DFT results

compound, space group, system, functional, remark, result, measured
rhombohedral YAlO3, "R-3, no. 148", -, r²SCAN, doubtful, electron band mass 2.12 mₑ, -
monoclinic Sn2S3Se, "Cm, no. 8", -, PBE+D3(BJ), -, volume 23.3 A^3/atom, -
monoclinic In4GaAl3N8, "Cm, no. 8", "(001)-plane biaxial strain: +1%, cell clamped out of plane", PW91, -, computed energy band gap 0.73 eV, -
orthorhombic KLaZr2O6, "Pmm2, no. 25", -, r²SCAN, -, volume 14.2 A^3/atom, -
cubic Co, "Fm-3m, no. 225", +0.75% uniaxial deformation along [111], PBE, -, mean density of states in a window of roughly ±0.2 eV centred on EF 1.194 states/eV per atom; Fermi-surface average of vF 3.666 10⁵ m/s; spin polarisation in the vicinity of the Fermi level -74.63 %; maximum site-projected spin moment 1.681 μ_B; strain energy Es 0.587 meV atom⁻¹; uniaxial stress (tension positive) 2.532 GPa, "Co (cubic close-packed (fcc), nanocrystalline, Fm-3m): ordered moment 1.8 μB (film, 21.6 nm, for Co, 300 K, SQUID magnetometry)"
trigonal MgZnO2, "P3m1, no. 156", -, PBEsol, -, ΔE (vs. C2/m phase) 5.95 meV atom⁻¹, -
monoclinic Sn4S5Se3, "Cm, no. 8", "Cm-ordered, unlike-pair fraction 33%", PBEsol0, -, computed energy band gap 2.13 eV, "SnS1.25Se0.75 (alloy, P-3m1): optical gap 1.71 eV (300 K, piezoreflectance)"
NiCdO4, Imma, at 9 GPa, WC, -, mean density of states in a window of roughly ±0.4 eV centred on EF 0.255 states/eV per atom, -
monoclinic In6AlSb2As5, "Cm, no. 8", -, PET-OMat-S (machine-learned potential), -, bulk modulus 46 GPa, -
WMo3Ni4, P-6m2, on the lattice of WMo3Ru4, LDA, -, mean density of states in a window of roughly ±0.2 eV centred on EF 1.135 states/eV per atom, -
tetragonal LiBe2SiGe, "P4/nmm, no. 129", biaxially strained by -0.5% in the (001) plane, PBE, -, lattice parameter a 3.736 Å; unit-cell edge length c 10.15 Å; density 2.948 g/cm^3; mean nearest-neighbour distance 2.377 Å; minimum first-shell distance around Be 2.196 Å; d_max from Be to its first coordination shell 2.392 Å, -
Li2PdP2O7, Imma, +2.25% uniaxial strain along [100], PBE, -, volume 13.1 A^3/atom, unstrained Li2PdP2O7 (Imma): volume 11.42 Å³/atom (diffraction)
tetragonal Sr2NbTiO6, "P4/mmm, no. 123", -, optB88-vdW, -, volume 12.8 A^3/atom, -
SnGeS2, Cm, -1.5% biaxial strain in the (001) plane, r²SCAN, doubtful: it relaxed to a cell whose proportions differ from the given one's by over 8%, average of the two in-plane principal stresses (tension taken as positive) -0.641 GPa, -
C11b Cr2Al, I4/mmm, -, r²SCAN, -, ΔHf 0.03 eV atom⁻¹, formation enthalpy -0.113 eV/atom (C11)
monoclinic PbSi2Ge3, "Cm, no. 8", -, PET-OMAD-S (machine-learned potential), -, volume 24.2 A^3/atom, -
MoWS4, -, "atomically thin sheet, uniaxial strain of +4.5% in the sheet plane, transverse to the shortest primitive vector, no Poisson relaxation", Stillinger-Weber (force field), -, "strain energy Es 19.32 meV atom⁻¹; in-plane uniaxial stress (+ tensile, − compressive) 4.683 N/m", -
wurtzite AlN, P63mc, +1.2% shear strain between [0001] and [11-20], GW (G0W0 from PBE), -, computed energy band gap 5.86 eV, unstrained AlN (P63mc): band gap 6.28 eV
trigonal Al2AsSb, "P3m1, no. 156", -, revPBE, -, ΔHf -0.30 eV atom⁻¹, -
monoclinic MnFe2Ni, "C2/m, no. 12", biaxially strained by +2% in the (001) plane, MEAM (force field), -, volume 12.0 A^3/atom, -
WMoO6, P4mm, -2.4% biaxial strain in the (001) plane, PBE, -, volume 14.5 A^3/atom, -
tetragonal LiInO2, "P4/nmm, no. 129", biaxially strained by -0.75% in the (001) plane, GW (G0W0 from PBEsol), -, computed energy band gap 2.60 eV, "unstrained LiInO2 (tetragonal, I41/amd): band gap 4.0 eV (powder, UV-vis diffuse reflectance)"
tetragonal MoNiSi2, "P4/mmm, no. 123", -, PBEsol, -, ΔHf -0.38 eV atom⁻¹, -
In2Ga3Sb5, R3m, -, PBEsol, -, ΔHf -0.08 eV atom⁻¹, -
tetragonal ZnCd3Se4, "I-42m, no. 121", -2.4% uniaxial deformation along [110], LDA, -, volume 22.6 A^3/atom, -
monoclinic MgCdZn2Te4, "Cm, no. 8", -, PBEsol, -, computed min. direct gap 1.236 eV, -
PSeS, C2/m, -, PET-OMat-S+D3(BJ) (machine-learned potential), -, volume 21.2 A^3/atom, -
ZrSiCSn, P3m1, -, AM05, doubtful: it includes the strain energy of another functional's geometry, ΔHf 0.47 eV atom⁻¹, -
monoclinic K2S2O4ClF, "Pm, no. 6", -3% uniaxial deformation along [100], HSE06@PBE, -, computed energy band gap 2.57 eV, -
anatase TiO2, -, -, PBEsol, -, harmonic mean of the directional hole effective masses 1.410 mₑ, hole mass 0.8 m_e (anatase)
orthorhombic Cd2Hg2Cl3I5, "Pmm2, no. 25", biaxially strained by +3% in the (001) plane, PBE+D3(BJ), -, volume 35.2 A^3/atom, -
antiperovskite Sr3SnO, Pm-3m, -3% uniaxial strain along [110], PBE+D3(BJ), -, volume 26.4 A^3/atom, -